With hybrid DFT (HSE06), we obtain for monoclinic Cd₂MnSbO₆ in C2/m (remark: not the ground state) a theoretical largest energy gap near the Fermi level of 2.740 eV, a theoretical energy gap between occupied and unoccupied states of 2.740 eV and a largest local magnetic moment (spin contribution) of 3.515 Bohr magnetons.
Calculations on trigonal Zr₂TiS₆ in P3̄m1 with r2SCAN+D3(BJ) yield a theoretical largest energy gap near the Fermi level of 0.624 eV and a theoretical energy gap between occupied and unoccupied states of 0.624 eV.
With HSE12s, we obtain for indium at the aluminum position (In_Al) (next to 1 C and 3 N) in rhombohedral Al₆C₃N₂ in R3̄m (1 out of 18) a theoretical largest energy gap near the Fermi level of 0.493 eV and a theoretical energy gap between occupied and unoccupied states of 0.493 eV.
Calculations on a neutral Cd interstitial in CdZn7S6Te2 in Cm (32-atom cell) with hybrid DFT (HSE06) yield a theoretical largest energy gap near the Fermi level of 1.167 eV and a theoretical energy gap between occupied and unoccupied states of 1.167 eV.
With hybrid DFT (HSE06), we obtain for a neutral Cd-on-Mg antisite (site 2 of 2) in MgCd2ZnO4 in P3m1 (48-atom cell) a theoretical largest energy gap near the Fermi level of 1.181 eV and a theoretical energy gap between occupied and unoccupied states of 1.181 eV.
Calculations on orthorhombic perovskite potassium metaniobate with DD-RSH-CAM yield a theoretical largest energy gap near the Fermi level of 4.421 eV and a theoretical energy gap between occupied and unoccupied states of 4.421 eV.
Measurements on InN (P63mc) find a band gap of 0.7 eV (approximate). With hybrid DFT (HSE06), we obtain for B1 indium mononitride a theoretical largest energy gap near the Fermi level of 1.067 eV and a theoretical energy gap between occupied and unoccupied states of 1.067 eV.
With DFT (LDA), we obtain for trigonal Mg₂Cd₄S₃Se₃ in P3m1 a theoretical largest energy gap near the Fermi level of 0.848 eV and a theoretical energy gap between occupied and unoccupied states of 0.848 eV.
Calculations on copper at the gallium position (Cu_Ga) (6-fold site) in orthorhombic Ca₂Ga₂O₅ in Ima2 (1 out of 8) with DFT (PBEsol) (remark: doubtful) yield a theoretical largest energy gap near the Fermi level of 1.460 eV.
Calculations on a neutral missing vanadium atom (Va_V) (7-fold site) in orthorhombic trivanadium heptaoxide in Pmmn (40-atom supercell) with HSE06+D3(BJ) (remark: doubtful) yield a theoretical largest energy gap near the Fermi level of 1.186 eV.
Calculations on tetragonal AuGaSe₂ in P4₂/m with HISS yield a theoretical largest energy gap near the Fermi level of 3.794 eV and a theoretical energy gap between occupied and unoccupied states of 3.794 eV.
Calculations on yttrium at the strontium position (Y_Sr) in cubic strontium metasilicate in Pm3̄m (1 out of 8) with DFT (r2SCAN) yield a theoretical largest energy gap near the Fermi level of 3.619 eV and a theoretical energy gap between occupied and unoccupied states of 0.000 eV.
Calculations on cobalt at the lithium position (Co_Li) in monoclinic NaLiZnO₂ in C2/m (1 out of 6) with hybrid DFT (HSE06) (remark: doubtful) yield a theoretical largest energy gap near the Fermi level of 0.847 eV.
Calculations on tetragonal ordered Ge₀.₅Si₂.₅N₄ in I4̄ with DFT (PBEsol) yield a theoretical largest energy gap near the Fermi level of 3.557 eV and a theoretical energy gap between occupied and unoccupied states of 3.557 eV.
Calculations on Ti substituting for Cu in CuBC4N4 in P-43m (1 in 4) with WC yield a theoretical largest energy gap near the Fermi level of 1.648 eV and a theoretical energy gap between occupied and unoccupied states of 0.000 eV.
With DFT (LDA), we obtain for a neutral missing nitrogen atom (V_N) (site 6 of 8) in monoclinic ordered In₀.₂₅Al₀.₇₅N in Pm (32-atom supercell) (remark: doubtful: the moment doesn't fit the electron count, so bands are partly filled on this k-mesh) a theoretical largest energy gap near the Fermi level of 2.217 eV and a theoretical energy gap between occupied and unoccupied states of 0.000 eV.
Calculations on zinc at the aluminum position (Zn_Al) in monoclinic Sc₂GaAlN₄ in P2/m (1 out of 4) with r2SCAN+rVV10 yield a theoretical largest energy gap near the Fermi level of 1.699 eV and a theoretical energy gap between occupied and unoccupied states of 0.000 eV.
With DFT (PBEsol), we obtain for titanium at the antimony position (Ti_Sb) in rhombohedral KB₂SbO₆ in R3̄ (1 out of 4) a theoretical largest energy gap near the Fermi level of 3.084 eV and a theoretical energy gap between occupied and unoccupied states of 0.054 eV.
Calculations on a neutral missing cadmium atom (V_Cd) in orthorhombic Pb₂CdS₃ in Immm (30-atom supercell) with TASK yield a theoretical largest energy gap near the Fermi level of 1.483 eV and a theoretical energy gap between occupied and unoccupied states of 0.000 eV.
Calculations on neutral germanium on the silicon site (Ge_Si) (site 2 of 4) in monoclinic ordered Sn₀.₂₅Si₀.₂₅Ge₀.₅ in Cm (32-atom supercell) with hybrid DFT (HSE06) yield a theoretical largest energy gap near the Fermi level of 0.591 eV and a theoretical energy gap between occupied and unoccupied states of 0.591 eV.
With vdW-DF-cx, we obtain for monoclinic Sr₅LuO₁₂ in Pm (far configuration) a theoretical largest energy gap near the Fermi level of 2.666 eV and a theoretical energy gap between occupied and unoccupied states of 2.666 eV.
As measured, CuPbAsS3 (Pmn21) has a band gap of 1.33 eV (295 K). Calculations on seligmannite CuPbAsS₃ with r2SCAN0 yield a theoretical largest energy gap near the Fermi level of 2.587 eV and a theoretical energy gap between occupied and unoccupied states of 2.587 eV.
When undoped Bi4Si3O12 (I-43d) is measured, the optical gap is 4.35 eV (single crystal, transmission cut-off wavelength). With r2SCAN50, we obtain for antimony at the bismuth position (Sb_Bi) in cubic bismuth orthosilicate in I4̄3d (1 out of 8) a theoretical largest energy gap near the Fermi level of 8.243 eV and a theoretical energy gap between occupied and unoccupied states of 8.243 eV.
In the lab, undoped Li2SnS3 (C2/c) shows a band gap of 2.38 eV. Calculations on a neutral Sn-on-S antisite (site 2 of 3) in Li2SnS3 in C2/c (24-atom cell) with BEEF-vdW yield a theoretical largest energy gap near the Fermi level of 0.468 eV and a theoretical energy gap between occupied and unoccupied states of 0.468 eV.
Measurements on SrTa2O6 (Pnma) find a band gap of 4.4 eV (orthorhombic). With DD-r2SCANH, we obtain for orthorhombic strontium metatantalate in Pnma a theoretical largest energy gap near the Fermi level of 5.721 eV and a theoretical energy gap between occupied and unoccupied states of 5.721 eV.
With SCAN+rVV10, we obtain for a neutral missing strontium atom (V_Sr) in rhombohedral SrLa₂HfO₆ in R3 (40-atom supercell) a theoretical largest energy gap near the Fermi level of 4.420 eV and a theoretical energy gap between occupied and unoccupied states of 0.054 eV.
Calculations on neutral vanadium on the indium site (site 2 of 2) in rhombohedral VIn₂AlO₆ in R3 (40-atom supercell) with hybrid DFT (HSE06) yield a theoretical largest energy gap near the Fermi level of 2.701 eV, a theoretical energy gap between occupied and unoccupied states of 2.701 eV, a net spin magnetisation per cell of 10 Bohr magnetons and a largest local magnetic moment (spin contribution) of 1.692 Bohr magnetons.
With hybrid DFT (HSE06), we obtain for tin at the antimony position (Sn_Sb) in triclinic BaCuSbSe₃ in P1̄ (1 out of 6) a theoretical largest energy gap near the Fermi level of 1.264 eV and a theoretical energy gap between occupied and unoccupied states of 0.000 eV.
Calculations on silicon at the antimony position (Si_Sb) in cubic ordered AlSb₀.₇₅P₀.₂₅ in P4̄3m (x_Si = 16.7%) with hybrid DFT (HSE06) yield a theoretical largest energy gap near the Fermi level of 1.114 eV and a theoretical energy gap between occupied and unoccupied states of 0.000 eV.
With hybrid DFT (HSE06), we obtain for sodium at the lead position (Na_Pb) (site 3 of 3) in monoclinic Pb₃Sn₃Se₂Te₄ in Cm (1 out of 9) (remark: doubtful: the k-points may have missed a band edge, or a crossing of bands) a theoretical largest energy gap near the Fermi level of 0.513 eV and a theoretical energy gap between occupied and unoccupied states of 0.000 eV.
Calculations on Cu2Ga2Se3Te in C2 with hybrid DFT (HSE06) yield a theoretical largest energy gap near the Fermi level of 1.327 eV and a theoretical energy gap between occupied and unoccupied states of 1.327 eV.
Measurements on undoped LiO (P63/mmc) find an optical gap of 3.0 eV (powder, 295 K, UV/Vis diffuse reflectance). Calculations on Br substituting for Li (site 2 of 2) in hexagonal LiO in P63/mmc (1 in 16) with r2SCAN+SOC yield a theoretical largest energy gap near the Fermi level of 2.135 eV and a theoretical energy gap between occupied and unoccupied states of 2.135 eV.